First-principles data

stishovite (silicon(IV) oxide) | MACE-MPA-0 (machine-learned potential) | elastic constant C<sub>44</sub>: 226.6 GPa | Hill-averaged Poisson ratio: 0.210 | polycrystalline P-wave velocity: 11.60 km/s | transverse sound velocity v<sub>t</sub> of the polycrystalline aggregate: 7.029 km/s | elastic Debye temperature θ<sub>D</sub>: 1150 K [lab value: C44 258 GPa (stishovite, Brillouin scattering), Poisson's ratio 0.217 (stishovite), longitudinal speed of sound 11.9 km/s (stishovite), transverse speed of sound 7.17 km/s (at room temperature, by ultrasonic measurement, on a sintered polycrystal), Debye temperature 1217 K (stishovite, 298 K, from elastic constants, from room-temperature elastic moduli)]
Mo-Ag compound MoAg (space group P-6m2, no. 187) | EAM (force field) | elastic constant C<sub>44</sub>: 31.58 GPa | Hill-averaged Poisson ratio: 0.363
lithium germanide (Li<sub>3</sub>Ge) (space group Fm-3m, no. 225) | revPBE+D3(BJ) | elastic constant C<sub>44</sub>: 56.25 GPa | Hill-averaged Poisson ratio: 0.194
scandium lanthanum aluminum oxide (ScLaAl<sub>2</sub>O<sub>6</sub>) (space group P-3m1, no. 164) | MACE-MPA-0 (machine-learned potential) | elastic constant C<sub>44</sub>: 121.3 GPa | Hill-averaged Poisson ratio: 0.319 | polycrystalline P-wave velocity: 7.183 km/s | transverse sound velocity v<sub>t</sub> of the polycrystalline aggregate: 3.706 km/s | elastic Debye temperature θ<sub>D</sub>: 539.5 K
wolfram (W) | LDA | elastic constant C<sub>44</sub>: 152.9 GPa | Hill-averaged Poisson ratio: 0.298 | polycrystalline P-wave velocity: 5.331 km/s | transverse sound velocity v<sub>t</sub> of the polycrystalline aggregate: 2.857 km/s | elastic Debye temperature θ<sub>D</sub>: 381.5 K [lab value: C44 152 GPa (single crystal, 298 K), Poisson's ratio 0.27 (polycrystal, 298 K, typical value, isotropic), longitudinal speed of sound 5221 m/s (293 K, annealed), transverse speed of sound 2887 m/s (293 K, annealed), Debye temperature 310 K (bcc, 298 K)]
Ti<sub>2</sub>HfCN<sub>2</sub> (space group P3m1, no. 156) | PET-OMAD-S (machine-learned potential) | elastic constant C<sub>44</sub>: 191.3 GPa
Hg<sub>3</sub>S<sub>2</sub>Se (space group P3m1, no. 156) | LDA (remark: doubtful) | elastic constant C<sub>44</sub>: 13.07 GPa | Hill-averaged Poisson ratio: 0.393 | polycrystalline P-wave velocity: 3.214 km/s | transverse sound velocity v<sub>t</sub> of the polycrystalline aggregate: 1.352 km/s | elastic Debye temperature θ<sub>D</sub>: 154.1 K
Al<sub>5</sub>PAs<sub>4</sub> (space group R3m, no. 160) | GFN1-xTB (tight binding) | elastic constant C<sub>44</sub>: 25.28 GPa | Hill-averaged Poisson ratio: 0.310 | theoretical Vickers hardness (H<sub>v</sub>, empirical model): 4.448 GPa | polycrystalline P-wave velocity: 5.465 km/s | transverse sound velocity v<sub>t</sub> of the polycrystalline aggregate: 2.868 km/s | elastic Debye temperature θ<sub>D</sub>: 343.0 K
GaAlNP (space group P3m1) | PBEsol (remark: doubtful) | elastic constant C<sub>44</sub>: 49.20 GPa | Hill-averaged Poisson ratio: 0.286 | theoretical Vickers hardness (H<sub>v</sub>, empirical model): 8.254 GPa | polycrystalline P-wave velocity: 6.922 km/s | transverse sound velocity v<sub>t</sub> of the polycrystalline aggregate: 3.787 km/s | elastic Debye temperature θ<sub>D</sub>: 505.0 K
Bi2RuFeO6 (space group R3) | PET-OMat-S (machine-learned potential) | elastic constant C<sub>44</sub>: 36.65 GPa
Zn3SSeTe (space group P3m1) | SevenNet-0 (machine-learned potential) | elastic constant C<sub>44</sub>: 16.16 GPa | Hill-averaged Poisson ratio: 0.349 | polycrystalline P-wave velocity: 4.033 km/s | transverse sound velocity v<sub>t</sub> of the polycrystalline aggregate: 1.944 km/s | elastic Debye temperature θ<sub>D</sub>: 224.6 K
InSi2VO8 (space group I-4m2) | SevenNet-l3i5 (machine-learned potential) | elastic constant C<sub>44</sub>: 40.33 GPa | Hill-averaged Poisson ratio: 0.357 | polycrystalline P-wave velocity: 7.718 km/s | transverse sound velocity v<sub>t</sub> of the polycrystalline aggregate: 3.640 km/s | elastic Debye temperature θ<sub>D</sub>: 556.9 K
Al<sub>2</sub>AsSb (space group P-4m2, no. 115), in the Ga<sub>2</sub>AsSb lattice | MACE-MPA-0 (machine-learned potential) | elastic constant C<sub>44</sub>: 37.25 GPa | Hill-averaged Poisson ratio: 0.283 | polycrystalline P-wave velocity: 4.890 km/s | transverse sound velocity v<sub>t</sub> of the polycrystalline aggregate: 2.690 km/s | elastic Debye temperature θ<sub>D</sub>: 298.6 K
Ru-Rh-Co compound RuRhCo<sub>8</sub> (space group P3m1, no. 156) | MACE-MPA-0 (machine-learned potential) | elastic constant C<sub>44</sub>: 82.33 GPa
calcium zinc tin oxide (Ca<sub>8</sub>ZnSnO<sub>10</sub>) (space group R-3m, no. 166) | MACE-MPA-0 (machine-learned potential) | elastic constant C<sub>44</sub>: 49.95 GPa
titanium(III) nitride (TiN), in the HfN lattice | PBEsol | elastic constant C<sub>44</sub>: 134.8 GPa | Hill-averaged Poisson ratio: 0.144 | polycrystalline P-wave velocity: 7.426 km/s | transverse sound velocity v<sub>t</sub> of the polycrystalline aggregate: 4.787 km/s | elastic Debye temperature θ<sub>D</sub>: 695.9 K [lab value: unstrained TiN (Fm-3m): Poisson's ratio 0.25, longitudinal speed of sound 9.4 km/s (Brillouin scattering), transverse speed of sound 5.72 km/s (Brillouin scattering); unstrained TiN (cubic, Fm-3m): C44 163 GPa; unstrained TiN (rock-salt (B1), Fm-3m): Debye temperature 636 K]
AlInGa2O6 (space group R3) | MACE-MPA-0 (machine-learned potential) | elastic constant C<sub>44</sub>: 72.31 GPa | Hill-averaged Poisson ratio: 0.307 | polycrystalline P-wave velocity: 7.013 km/s | transverse sound velocity v<sub>t</sub> of the polycrystalline aggregate: 3.704 km/s | elastic Debye temperature θ<sub>D</sub>: 564.8 K
AlB<sub>3</sub>N<sub>2</sub>P<sub>2</sub> (space group P3m1, no. 156) | GFN1-xTB (tight binding) | elastic constant C<sub>44</sub>: 92.17 GPa
Cu<sub>2</sub>SnGeO<sub>6</sub> (space group R3, no. 146) | MACE-MPA-0 (machine-learned potential) | elastic constant C<sub>44</sub>: 41.94 GPa | Hill-averaged Poisson ratio: 0.369 | polycrystalline P-wave velocity: 6.167 km/s | transverse sound velocity v<sub>t</sub> of the polycrystalline aggregate: 2.808 km/s | elastic Debye temperature θ<sub>D</sub>: 427.2 K
nickel sulphide (NiS) (space group P4<sub>2</sub>/mmc, no. 131), in the PtS lattice | PET-OMat-S (machine-learned potential) | elastic constant C<sub>44</sub>: 28.99 GPa | Hill-averaged Poisson ratio: 0.213 | polycrystalline P-wave velocity: 4.554 km/s | transverse sound velocity v<sub>t</sub> of the polycrystalline aggregate: 2.749 km/s | elastic Debye temperature θ<sub>D</sub>: 339.0 K [lab value: unstrained NiS (P63/mmc): Debye temperature 373 K (calorimetric, low-temperature heat capacity)]
SrSnO<sub>2</sub>S (space group P4/mmm, no. 123) | SevenNet-0 (machine-learned potential) | elastic constant C<sub>44</sub>: 33.63 GPa | Hill-averaged Poisson ratio: 0.266 | polycrystalline P-wave velocity: 5.931 km/s | transverse sound velocity v<sub>t</sub> of the polycrystalline aggregate: 3.348 km/s | elastic Debye temperature θ<sub>D</sub>: 428.2 K
NiO (space group P42/mmc) | PET-OMat-S (machine-learned potential) | elastic constant C<sub>44</sub>: 11.27 GPa | Hill-averaged Poisson ratio: 0.391 | polycrystalline P-wave velocity: 5.599 km/s | transverse sound velocity v<sub>t</sub> of the polycrystalline aggregate: 2.367 km/s | elastic Debye temperature θ<sub>D</sub>: 364.1 K [lab value: NiO (Fm-3m): longitudinal speed of sound 6.6 km/s (293 K), transverse speed of sound 3.68 km/s (293 K); NiO (NaCl structure, Fm-3m): Debye temperature 595 K (calorimetric); NiO (R-3m): Poisson's ratio 0.28 (single crystal, 298 K, Voigt-Reuss-Hill average of measured pseudocubic elastic constants)]
rubidium iodide (RbI) (space group Pm-3m, no. 221), in the CsI lattice | MS2 | elastic constant C<sub>44</sub>: 1.45 GPa
Au<sub>4</sub>NBr (space group I-4m2, no. 119) | PET-MAD-S 1.6 (machine-learned potential) | elastic constant C<sub>44</sub>: 4.13 GPa | Hill-averaged Poisson ratio: 0.456
rock-salt HfN (space group Fm-3m) | PBE | elastic constant C<sub>44</sub>: 127.4 GPa | Hill-averaged Poisson ratio: 0.247 | polycrystalline P-wave velocity: 5.946 km/s | transverse sound velocity v<sub>t</sub> of the polycrystalline aggregate: 3.445 km/s | elastic Debye temperature θ<sub>D</sub>: 503.3 K [lab value: C44 150 GPa (295 K, neutron scattering), Poisson's ratio 0.25 (cubic), Debye temperature 291 K (NaCl type, 298 K, diffraction, X-ray Debye-Waller factors)]
L12 ScPt3 (space group Pm-3m) | PBEsol | elastic constant C<sub>44</sub>: 134.2 GPa | Hill-averaged Poisson ratio: 0.295 | polycrystalline P-wave velocity: 4.698 km/s | transverse sound velocity v<sub>t</sub> of the polycrystalline aggregate: 2.534 km/s | elastic Debye temperature θ<sub>D</sub>: 338.3 K
hexagonal tungstia (space group P6/mmm, no. 191) | PET-OMAD-S (machine-learned potential) | elastic constant C<sub>44</sub>: 56.89 GPa | Hill-averaged Poisson ratio: 0.240 | polycrystalline P-wave velocity: 7.128 km/s | transverse sound velocity v<sub>t</sub> of the polycrystalline aggregate: 4.169 km/s | elastic Debye temperature θ<sub>D</sub>: 557.5 K [lab value: WO3 (phase not stated): Debye temperature 380 K (1 to 55 K, calorimetric, heat capacity)]
zirconium vanadium nitride (ZrVN<sub>2</sub>) (space group P-6m2, no. 187) | PET-OMat-S (machine-learned potential) | elastic constant C<sub>44</sub>: 75.67 GPa | Hill-averaged Poisson ratio: 0.302 | polycrystalline P-wave velocity: 7.660 km/s | transverse sound velocity v<sub>t</sub> of the polycrystalline aggregate: 4.076 km/s | elastic Debye temperature θ<sub>D</sub>: 623.0 K
zirconium monosilicide (ZrSi) (space group Fm-3m, no. 225) | PW91 | elastic constant C<sub>44</sub>: 23.17 GPa
tin titanium nitride (SnTiN<sub>2</sub>) (space group R-3m, no. 166) | PET-OMAD-S (machine-learned potential) | elastic constant C<sub>44</sub>: 41.01 GPa
LiAgCl2 (space group R3m) | PET-OMat-S+D3(BJ) (machine-learned potential) | elastic constant C<sub>44</sub>: 3.96 GPa | Hill-averaged Poisson ratio: 0.429 | polycrystalline P-wave velocity: 3.124 km/s | transverse sound velocity v<sub>t</sub> of the polycrystalline aggregate: 1.102 km/s | elastic Debye temperature θ<sub>D</sub>: 131.8 K
Au2CuSn3 (space group P63/mcm) | PET-MAD-S 1.6 (machine-learned potential) | elastic constant C<sub>44</sub>: 22.13 GPa